| crystal | space group | system | theory | remark | result | experiment |
|---|---|---|---|---|---|---|
| Sr3CaAu2Sb2 | P-4m2 | - | GGA-PBEsol | - | energy of formation -0.90 eV per atom | - |
| trigonal AlSiTe₃ | P3̄1m, trigonal | - | HSE | - | theoretical band gap 1.69 eV | - |
| tetragonal SrZnGaN | P4/nmm, tetragonal | - | PET-MAD-S 1.6 (machine-learned potential) | - | energy of formation -0.55 eV per atom | - |
| Mg3SSe2 | Immm | at 2.5 GPa | r²SCAN | - | lattice constant a 3.756 Å; lattice constant b 5.321 Å; lattice constant c 11.28 Å; density 3.872 g/cm³; mean distance to the nearest neighbour 2.627 Å; shortest distance from S to its first shell of neighbours 2.591 Å | - |
| monoclinic MgCd₂SeTe₂ | Cm, monoclinic | at 4 GPa | evGW0@PBEsol | - | theoretical smallest direct gap 2.186 eV | - |
| rhombohedral Ba₂CdTeO₆ | R3̄, rhombohedral | +3.6% biaxial strain in the (0001) plane, other dimensions held | DD-RSH-CAM | - | theoretical smallest direct gap 3.706 eV | unstrained Ba2CdTeO6 (I4/m): band gap = 3.3 eV (powder, diffuse reflectance) |
| monoclinic Ti₆Al₃CN₂ | C2/m, monoclinic | on the lattice of Hf6Al3CN2 | r²SCAN | - | lowest optical phonon at the zone centre (negative if imaginary) 125.8 cm⁻¹ | - |
| trigonal tin(II) iodide | P3m1, trigonal | on the lattice of PbI2 | r²SCAN+rVV10 | without LO-TO splitting | top optical phonon 144 cm⁻¹ | - |